{"formula": "In2TeS", "sg": "R-3m, no. 166", "xc": "PET-OMAD-S (machine-learned potential)", "remark": "without LO-TO splitting", "highest zone-center phonon frequency [cm⁻¹]": 144}
{"formula": "GeSiCSn", "sg": "P3m1, no. 156", "case": "+2.4% uniaxial strain along [0001]", "xc": "DFT (LDA)", "density of states within about 0.2 eV of the Fermi level [states/eV per atom]": 0.093}
{"formula": "CoMn2SnO6", "sg": "R3", "xc": "BLYP", "density of states within about 0.2 eV of the Fermi level [states/eV per atom]": 0.400, "spin polarisation near the Fermi level [%]": 99.95, "largest spin moment on one atom [μB]": 4.074}
{"formula": "B2 CoAl", "sg": "Pm-3m", "xc": "DFT (LDA)", "density of states within about 0.2 eV of the Fermi level [states/eV per atom]": 0.384, "mean Fermi velocity [10⁵ m/s]": 3.059, "Drude plasma energy (mean over directions) [eV]": 4.168, "resistivity times mean free path, ρλ (mean over directions) [10⁻¹⁶ Ω m²]": 16.40}
{"formula": "TaSi3C2Ge2", "sg": "Pm", "xc": "PET-OMat-S (machine-learned potential)", "remark": "without LO-TO splitting", "highest zone-center phonon frequency [cm⁻¹]": 930}
{"formula": "AlBN2", "sg": "Pmm2, no. 25", "xc": "r2SCAN+rVV10", "calculated smallest direct gap [eV]": 3.300}
{"formula": "Co2FeAl", "sg": "Cmcm, no. 63", "xc": "DFT (LDA)", "remark": "doubtful: it includes the strain energy of another functional's geometry", "formation energy [eV per atom]": -0.33, "measured": "Co2FeAl (alloy, Pm-3m): formation enthalpy -90 kJ/mol (298 K, high-temperature direct synthesis calorimetry)"}
{"formula": "BiSbI6", "case": "2D slab", "xc": "PET-OMat-S (machine-learned potential)", "remark": "without LO-TO splitting", "highest zone-center phonon frequency [cm⁻¹]": 155}